Simulation summary

* Y4CI5 in C2/m: r2SCAN+D4 mass density 5.40 g/cc, energy relative to the most stable decomposition products -12 meV/atom, Fermi-level density of states 0.45 per eV per atom
* Co2AlGe2 in P-3m1: r2SCAN mass density 7.28 g/cc, energy relative to the most stable decomposition products 80 meV/atom, cohesive energy 4.34 eV/atom, Fermi-level density of states 0.34 per eV per atom
* BiPbPt3S2 in R-3m: r2SCAN net spin moment 0.0 μ_B/atom
* LaNiAs in P213: r2SCAN mass density 7.18 g/cc, energy relative to the most stable decomposition products 201 meV/atom, cohesive energy 4.84 eV/atom, Fermi-level density of states 0.13 per eV per atom
* CaMnSi in P4/nmm: r2SCAN mass density 3.29 g/cc, cohesive energy 3.85 eV/atom
* AlCsTe4Zn2 in Cmc2_1: HSE06 calculated band gap Eg 1.5 eV
* LiBeBO3 in P63/m: r2SCAN mass density 2.45 g/cc, energy relative to the most stable decomposition products 65 meV/atom, cohesive energy 5.98 eV/atom
* Hf6Sc2Th in C2/m, without spin polarization: r2SCAN calculated band gap Eg 0.0 eV
* BaLa2S6 in Pmn21: r2SCAN+rVV10 calculated band gap Eg 1.6 eV
* RbAl(SO4)2 (aluminum rubidium sulfate) in P-3: HSE06 calculated band gap Eg 8.0 eV
* Na2HgCl4 (disodium tetrachloromercurate) in Imma: TASK calculated energy difference ΔEg between the smallest direct and fundamental band gaps in TASK 0.00 eV
* Cs2I6Pd in I4/mmm: r2SCAN+rVV10 cell volume per atom 40 Å³/atom
* GaLiMn2O6 in P31c: r2SCAN+U cell volume per atom 9 Å³/atom
* La2Ni2I in C2/m, no spin: r2SCAN calculated band gap Eg 0.0 eV
* MnO4Ta in P-1: r2SCAN+rVV10 cell volume per atom 11 Å³/atom
* niobium iron antimonide half-Heusler: DD-r2SCANH with spin-orbit coupling calculated band gap Eg 1.0 eV; vs measured: band gap = 0.51 eV (at an unstated temperature, from high-temperature transport measurements)